First-principles data

At the GGA-PBEsol level, triclinic Ag2GaBTe3Se (#1) shows a mass per unit volume of 6.240 g/cm^3, a ⟨dNN⟩ of 2.340 Å, a lattice parameter a of 5.982 Å, a length of lattice vector b of 6.094 Å, a lattice constant c of 6.932 Å and a mean nearest-neighbour distance of Se of 2.064 Å.
According to GGA-PBEsol, Y2Si2S7 (C2/m) has an average volume per atom of 24 A^3/atom.
According to GGA-PBEsol, orthorhombic HfTaNi4Si4 (#65) (at 10 GPa) has a DOS within ~0.2 eV of EF of 0.541 states/eV per atom.
At the rVV10 level, triclinic Bi3SbP4S4 (#1) (remark: doubtful: the reference from which the result counts may be unsound) shows an alloy formation enthalpy from the P1 parent compounds SbPS and BiPS of -3.876 meV atom⁻¹.
At the optB88-vdW level, rhombohedral Cd2HfSnO6 (#146) shows a calculated VBM–CBM gap of 1.9 eV.
At the GGA-PBEsol level, orthorhombic MgSc2O4 (#74) (remark: without LO-TO splitting) shows a highest-frequency Γ mode without LO–TO splitting of 691 1/cm.
According to GGA-PBEsol, Ag4InBi3Sb4 (Pm) has a lowest ω_opt(Γ) (< 0 if imaginary) of 11.02 1/cm.
At the GGA-PBEsol level, hexagonal CdTi (#187) shows an average volume per atom of 18 A^3/atom. In experiments on CdTi (P4/nmm), the volume is 18.88 Å³/atom (diffraction).
According to r²SCAN, triclinic KSeO4 (#2) has a CBM effective mass of 1.48 m0.
At the SevenNet-l3i5 (machine-learned potential) level, trigonal Rb2O (#164) shows a total energy with respect to the Fm-3m structure of -16.26 meV atom⁻¹.
According to TM, PdPtH6 (R-3) (+1.6% biaxial strain in the (10-10) plane, other dimensions held) has a DOS within ~0.2 eV of EF of 0.145 states/eV per atom, a strain-induced change in total energy of 1.038 meV atom⁻¹ and a ⟨σ∥⟩ (tension positive) of 2.004 GPa.
According to PET-OMat-S (machine-learned potential), tetragonal CuHg2GaTe4 (#82) has an elastic stiffness constant C44 of 23.85 GPa, a polycrystalline Poisson's ratio ν (Hill average) of 0.306, an isotropic aggregate VP of 3.065 km/s, a S-wave velocity of the polycrystalline material of 1.620 km/s and a θD from the mean sound velocity of 169.4 K.
At the PBEsol+D3(BJ)-ATM level, NaAlAsH (P63mc) (at 9 GPa) shows a calculated Eg (direct) of 2.642 eV.
At the HSE12 level, cubic ZnZr3O (#221) shows a calculated VBM–CBM gap of 0.0 eV.
At the r²SCAN level, Ca2N2Cl (C2/c) shows a calculated VBM–CBM gap of 0.0 eV.
At the SOGGA level, BaLaTe2 (R-3m) shows an average volume per atom of 36 A^3/atom.
At the revTPSS level, triclinic Al4Se3SCl4 (#1) (remark: doubtful) shows a CBM effective mass of 0.46 m0.
At the r²SCAN level, tetragonal LaPdGe2Si (#107) (remark: without LO-TO splitting) shows a highest-frequency Γ mode without LO–TO splitting of 332 1/cm.
According to PET-OMAD-S (machine-learned potential), rhombohedral Pb4SnSTe4 (#166) (biaxial ε∥ = +1%, (10-10) plane) has a strain-induced change in total energy of 0.927 meV atom⁻¹ and a ⟨σ∥⟩ (tension positive) of 0.477 GPa.
According to LDA, rhombohedral NiSn2 (#166) (keeping the AuSn2 lattice) (remark: without LO-TO splitting) has a highest-frequency Γ mode without LO–TO splitting of 93 1/cm.
At the DD-r2SCANH+SOC level, monoclinic CaSe2 (#15) (keeping the SrSe2 lattice) shows a calculated VBM–CBM gap of 1.6 eV.
According to r²SCAN, monoclinic In5GaAsPSb4 (#8) (uniaxially strained by -0.5% along [100]) has an average volume per atom of 31 A^3/atom.
According to LDA, AuGaSe2 (P42/m) has a CBM effective mass of 0.54 m0.
According to LDA, monoclinic ordered Hf0.5Zr0.5S1.5Se0.5 (#6) has a ΔHf of -1.7 eV/atom.
According to PBEsol+D3(BJ), tetragonal MgIn2S4 (#111) has an average volume per atom of 24 A^3/atom. In the lab, MgIn2S4 (Fd-3m) shows a volume of 21.80 Å³/atom (diffraction).
At the HSE level, cubic TaFe4Pd (#216) shows a lowest ω_opt(Γ) (< 0 if imaginary) of 96.69 1/cm.
At the r²SCAN level, tetragonal Ca3ZnN2O (#123) shows a ΔHf of -1.5 eV/atom.
At the GGA-PBEsol level, Mo3Co (Cmmm) shows an average volume per atom of 14 A^3/atom.
According to r2SCAN+D3(BJ)-ATM, CsI2Cl (R-3m) has an average volume per atom of 43 A^3/atom.
At the PET-OMAD-S (machine-learned potential) level, tetragonal ordered W0.5Mo0.5Rh (#123) shows a bulk modulus of 265 GPa.
According to rVV10, rhombohedral ordered In0.75Ga0.25Te0.5Se0.5 (#160) (applied [1-100]–[11-20] shear of +2.25%) (remark: without LO-TO splitting) has a highest-frequency Γ mode without LO–TO splitting of 223 1/cm.
According to GGA-PBEsol, Cs2SrSn2Se2S2 (C2/m) has a directionally averaged hole effective mass (harmonic mean) of 0.625 m0, an arithmetic mean of the Voigt and Reuss shear moduli of 7.78 GPa, a VRH Young's modulus of 20.87 GPa, a frequency of the highest optical mode at Γ in the computed cell of 279.9 1/cm, a polycrystalline Poisson's ratio ν (Hill average) of 0.342 and an isotropic aggregate VP of 2.643 km/s.